{"compound": "MnRu4Pb3", "space_group": "I4/mmm", "system": "+1.6% biaxial strain in the (001) plane", "method": "r2SCAN meta-GGA", "unit-cell edge length a [Å]": 4.661, "length of lattice vector c [Å]": 12.73, "density ρ [g/cm3]": 12.98, "avg. NN distance r_NN [Å]": 2.790, "shortest bond length from Mn to its first coordination sphere [Å]": 2.806, "longest Mn bond length in the first coordination shell [Å]": 2.806}
{"compound": "C4H4O2", "space_group": "No. 4", "method": "HSE06+D3", "unit-cell edge length a [Å]": 3.857, "b-axis length [Å]": 7.068, "length of lattice vector c [Å]": 7.631, "density ρ [g/cm3]": 1.369, "avg. NN distance r_NN [Å]": 1.124, "cell angle beta (conventional cell) [deg]": 101.3, "observed": "a = 7.887, b = 7.121, c = 3.937 Å (single crystal, single-crystal X-ray diffraction, on the paper's own axes)"}
{"compound": "TiZr3Se2Te6", "space_group": "No. 10", "method": "r2SCAN+rVV10", "unit-cell edge length a [Å]": 9.452, "b-axis length [Å]": 3.892, "length of lattice vector c [Å]": 9.507, "density ρ [g/cm3]": 5.911, "avg. NN distance r_NN [Å]": 2.765, "cell angle beta (conventional cell) [deg]": 90.73}
{"compound": "Ga2Hg2Sr", "space_group": "No. 129", "system": "+1% biaxial strain parallel to (110)", "method": "r2SCAN meta-GGA", "unit-cell edge length a [Å]": 4.568, "length of lattice vector c [Å]": 11.55, "density ρ [g/cm3]": 8.658, "avg. NN distance r_NN [Å]": 2.860, "shortest bond length from Ga to its first coordination sphere [Å]": 2.656, "longest Ga bond length in the first coordination shell [Å]": 2.773}
{"compound": "In3Te2", "space_group": "No. 166", "method": "r2SCAN meta-GGA", "unit-cell edge length a [Å]": 4.376, "length of lattice vector c [Å]": 28.02, "density ρ [g/cm3]": 6.428, "avg. NN distance r_NN [Å]": 3.084, "shortest bond length from In to its first coordination sphere [Å]": 3.055, "longest In bond length in the first coordination shell [Å]": 3.211}
{"compound": "ZrHfSi2C4", "space_group": "No. 156", "method": "r2SCAN meta-GGA", "unit-cell edge length a [Å]": 3.327, "length of lattice vector c [Å]": 11.03, "density ρ [g/cm3]": 5.873, "avg. NN distance r_NN [Å]": 1.977, "shortest bond length from Zr to its first coordination sphere [Å]": 2.109, "longest Zr bond length in the first coordination shell [Å]": 2.216}
{"compound": "Sn2S2TeSe", "space_group": "No. 26", "method": "r2SCAN+D3(BJ)", "unit-cell edge length a [Å]": 3.825, "b-axis length [Å]": 6.567, "length of lattice vector c [Å]": 12.66, "density ρ [g/cm3]": 5.308, "avg. NN distance r_NN [Å]": 2.658}
{"compound": "SnNb2O6", "space_group": "C2/c", "method": "r2SCAN meta-GGA", "unit-cell edge length a [Å]": 17.18, "b-axis length [Å]": 4.890, "length of lattice vector c [Å]": 5.585, "density ρ [g/cm3]": 5.673, "avg. NN distance r_NN [Å]": 1.911, "cell angle beta (conventional cell) [deg]": 91.41, "observed": "SnNb2O6 (C2/c): a = 17.12 Å (film, 20 nm, X-ray diffraction, on the paper's own axes)"}
{"compound": "InZnAuSe3", "space_group": "No. 1", "method": "GGA-PBEsol", "unit-cell edge length a [Å]": 4.170, "b-axis length [Å]": 5.907, "length of lattice vector c [Å]": 7.180, "density ρ [g/cm3]": 6.672, "avg. NN distance r_NN [Å]": 2.486}
{"compound": "YScGaN3", "space_group": "Imm2", "system": "at 2.5 GPa", "method": "r2SCAN meta-GGA", "unit-cell edge length a [Å]": 3.197, "b-axis length [Å]": 4.670, "length of lattice vector c [Å]": 9.518, "density ρ [g/cm3]": 5.739, "avg. NN distance r_NN [Å]": 2.194, "shortest bond length from Ga to its first coordination sphere [Å]": 2.122}
{"compound": "Sc2YSb3", "space_group": "No. 139", "method": "GGA-PBEsol", "unit-cell edge length a [Å]": 4.193, "length of lattice vector c [Å]": 17.71, "density ρ [g/cm3]": 5.803, "avg. NN distance r_NN [Å]": 2.911}
{"compound": "NiPt3MnRu", "space_group": "No. 99", "system": "at p = 2 GPa", "method": "r2SCAN meta-GGA", "remark": "doubtful", "unit-cell edge length a [Å]": 2.746, "length of lattice vector c [Å]": 11.16, "density ρ [g/cm3]": 15.78, "avg. NN distance r_NN [Å]": 2.668, "mean Ru-site bond distance (CN = 12) [Å]": 2.733}